DFT results

Formula	Space group	Case	Theory	Remark	Result	expt.
TaAsSeS	R-3m	(0001) surface	DFT (r2SCAN)	-	γ_surf 0.05 J/m^2	-
matlockite-type BiOBr	-	-	r2SCAN+rVV10	-	formation energy -1.29 eV per atom	formation enthalpy = -297 kJ/mol, or -1.03 eV/atom
cubic AcSBr	F-43m, #216	-	hybrid DFT (HSE06)	-	calculated bandgap energy 4.23 eV	-
GaP:Be (8% AlP, [Be] = 10^18.25 cm⁻³, growth temperature 850 °C, anion share 0.5)	-	-	VASP (PBEsol)	-	decimal logarithm of the hole number density per cubic centimetre 18.14; acceptor level above the valence band maximum 0.0426 eV; log₁₀ of the concentration of compensating charges in cm⁻³ 12.36; supersaturation (μ − μ_sat) -0.845 eV	-
tetragonal BaCaPd	P4/nmm, #129	-	DFT (r2SCAN)	-	formation energy -0.45 eV per atom	-
Zn-MOF-74 with Cd substituted at 3 of the six metal sites and H on the linker rings	-	-	our DFT code (PBE-D4)	-	PH3 binding energy 78.3 kJ/mol; mass per unit volume 1.33 g/cm^3; largest included sphere diameter 11.9 Å; maximum free sphere diameter Df 11 Å	-
cubic Ga3AlSb4	P-43m, #215	-	r2SCAN+rVV10	-	crystallographic density Dx 5.24 g/cm^3; signed distance to the hull of all other phases (positive above) 3 meV/atom; E_coh 3.21 eV per atom	-
CaPb(OH)4	P2/m	-	r2SCAN+rVV10	-	cell volume per atom 11.4 A^3/atom	-
Hf4NS	P63/mmc	compare: mixture	LDA against the same mixture	-	formation energy with respect to competing phases (LDA) 31 meV/atom	-
orthorhombic LaNi4Cd	Cmmm, #65	-	DFT (r2SCAN)	-	total magnetic moment per atom 0.00 Bohr magnetons per atom	-
monoclinic KNaZnO2	C2/c, #15	-	DFT (r2SCAN)	-	formation energy -1.52 eV per atom	-
cubic Ba2PdBi	Fm-3m, #225	-	r2SCAN+rVV10	-	calculated bandgap energy 0.00 eV	-
LaAlN2	I-42d	-	DFT (r2SCAN)	-	crystallographic density Dx 5.71 g/cm^3; signed distance to the hull of all other phases (positive above) 170 meV/atom; E_coh 5.70 eV per atom	-
GaAs: GaAs with 3 As removed, in charge state −1, structure 77fd20	-	-	our DFT code (PBEsol)	-	relative energy (starting structure = 0) -0.32 eV	-
threefold vacancy beside Nb and Sr in HfO2 at Δμ(O) = −3 eV	-	-	our DFT code (r2SCAN, Freysoldt)	-	thermal ionization energy of the first trapped electron 1.86 eV; correlation energy (U) 0.527 eV; binding energy Eb 2.25 eV	-
rhombohedral Ag2BiSbO6	R3, #146	-	DFT (r2SCAN)	-	total magnetic moment per atom 0.00 Bohr magnetons per atom	-
aluminum on the (110) surface of silicon	-	-	our DFT code (r2SCAN)	-	energy barrier for electrons 0.919 eV	Al on Si: Schottky barrier for electrons = 0.71 eV (single crystal, film, (111) face, type B epitaxial interface)
trigonal Ti4MoSn3	P-31m, #162	-	DFT (r2SCAN)	-	total magnetic moment per atom 0.00 Bohr magnetons per atom	-
monoclinic Cs3ScCl6	P2_1/c, #14	no spin	r2SCAN+rVV10	-	cell volume per atom 35.2 A^3/atom	Cs3ScCl6 (Fm-3m): volume = 34.44 Å³/atom (293 K, diffraction)
10^20.21 cm⁻³ B-doped germanium grown at a temperature of 450 °C	-	-	VASP (PBEsol with hybrid band edges)	in holes, at the solubility limit	log₁₀ of the upper limit on doping in cm⁻³ 17.44	-
K4Na5Lu9O18	P-3m1	-	hybrid DFT (HSE06)	-	calculated min. direct gap 5.50 eV	-
SnS:Ag (50% SnSe, [Ag] = 10^19.6 cm⁻³, growth temperature 650 °C, anion share 1)	-	-	our DFT code (r2SCAN)	in holes, at the solubility limit	log₁₀ of the upper limit on doping in cm⁻³ 20.38	-
cubic Na2PtH6	Fm-3m, #225	-	DFT (r2SCAN)	-	formation energy -0.44 eV per atom	-
tetragonal Ti9Mo2Re6Cd2	I4/mmm, #139	-	r2SCAN+rVV10	-	crystallographic density Dx 10.93 g/cm^3; E_coh 5.92 eV per atom; D(EF) 0.75 per eV per atom	-
Pt3Sn/Ru/Pt(111) at +1% strain, 150 °C	-	-	RPBE harmonic vibrations	-	C–O stretch frequency of on-top CO 2050 cm-1	-
cubic La3InB	Pm-3m, #221	-	DFT (PBE)	-	formation energy -0.17 eV per atom	-
monoclinic In2ThBr6	C2/c, #15	-	r2SCAN+rVV10	-	cell volume per atom 31.6 A^3/atom	-
4H-SiC, doped with 10^16.2 cm⁻³ In, grown at 1400 °C with anion share 0.9 and 10^−4 bar of hydrogen, annealed at 1250 °C	-	-	VASP (PBEsol)	hydrogen from H2 or its compound with the anion, whichever gives it the lower chemical potential	decimal logarithm of the hole number density per cubic centimetre 15.45; log₁₀ of the concentration of compensating charges in cm⁻³ 12.46; log₁₀ of the solubility C_sol in cm⁻³ 12.29; supersaturation (μ − μ_sat) 1.30 eV	-
tetragonal TiAl2	I4_1/amd, #141	-	DFT (r2SCAN)	-	formation energy -0.47 eV per atom	-
rhombohedral K4MgCl6	R-3c, #167	-	r2SCAN+rVV10	-	crystallographic density Dx 2.19 g/cm^3; signed distance to the hull of all other phases (positive above) -6 meV/atom; E_coh 3.51 eV per atom	-
threefold F in HfO2, 2.4 nm on 1 nm of SiO2 with a dipole of +0.2 V	-	-	DFT (PBEsol)	-	equivalent SiO₂ thickness 1.54 nm	-
3C-GaN voltage-blocking layer 30 µm thick with a dopant concentration of 2·10¹⁵ cm⁻³	-	-	VASP (PBE)	-	BV 1920 V; log10 of the tunneling current at the breakdown voltage -6.47 A/cm²; e⁻ drift velocity at breakdown 1.31 10⁷ cm/s; hole-initiated impact ionisation threshold (Eth,h) 2.93 eV	-